Calculated properties

RS-DDH predicts that orthorhombic AuCdCsSe2 (Cmme, no. 67) ((001) in-plane biaxial strain of -0.75%) has a calculated lowest direct band-gap energy E_dir of 3.417 eV. HSE12s predicts that trigonal As2Se3 (P-3m1, no. 164) (external pressure of 4 GPa) has a calculated lowest direct band-gap energy E_dir of 0.664 eV. Experiment gives As2Se3 (phase not stated) at ambient pressure a smallest direct gap of 2.0 eV (single crystal, 300 K, optical absorption). DFT (r2SCAN) predicts that orthorhombic Al2GaN3 (Immm, no. 71) (external pressure of 4 GPa) has a calculated lowest direct band-gap energy E_dir of 3.721 eV. In experiments on Al2GaN3 (alloy, P63mc), the band gap is 4.87 eV (film, optical transmittance and reflectance). DFT-LDA predicts that monoclinic Br2O2Sr2Zn (C2/m, no. 12) has a calculated lowest direct band-gap energy E_dir of 3.828 eV.